Computed values

formula; symmetry; case; theory; remark; result; experimental value
MgPbF6; R-3; bismuth on the lead site (Bi_Pb), 1 in every 4 substituted; DD-RSH-CAM; doubtful; calculated widest gap near the Fermi level 4.307 eV; -
YPd2Ga; Pnma; (001) surface, 8.3 Å film; WC; doubtful: it includes the strain energy of another functional's geometry; surface energy 1.52 J/m2; -
α-Li2O; -; cadmium on the lithium site (Cd_Li), 6.25% Cd substitution; revM11; -; "calculated gap between filled and empty levels 5.302 eV; net spin moment of the cell 0.999 μB; largest spin moment on one atom 0.219 μB"; -
InAl3P3As; R3m; neutral In-on-P antisite (next to 1 Al and 3 In), 32-atom cell, from the pure elements; PBEsol; doubtful; formation energy 2.69 eV; -
CsCl-type TiCo; -; bismuth on the cobalt site (Bi_Co), 1 in every 16 substituted; PET-OMat-S (machine-learned potential); -; substitution energy 2.35 eV; -
wurtzite InN; P63mc; -; PBEsol; -; volume 15.5 Å³/atom; volume = 15.39 Å³/atom (diffraction)
α-cristobalite GeO2; -; silver on the germanium site (Ag_Ge), 1 in every 8 substituted; PBEsol+D3(BJ); doubtful: it includes the strain energy of another functional's geometry; substitution energy 7.49 eV; -
TiTaN; P4/nmm; -; SevenNet-0 (machine-learned potential); -; volume 13.0 Å³/atom; -
RbYTlInI6; R3; -; PBEsol; -; volume 45.7 Å³/atom; -
Co3CuAl4; P4/mmm; (110) surface, 4.0 Å film; LDA; -; density of states within about 0.2 eV of the Fermi level 1.076 states/eV per atom; -
Ge4S2SeTe; P2_1/m; (0 1 0) facet, slab thickness = 9.8 Å; PBEsol; -; calculated smallest direct gap 0.534 eV; -
SrIrIn6; Pmma; -; HISS; -; density of states within about 0.4 eV of the Fermi level 0.237 states/eV per atom; -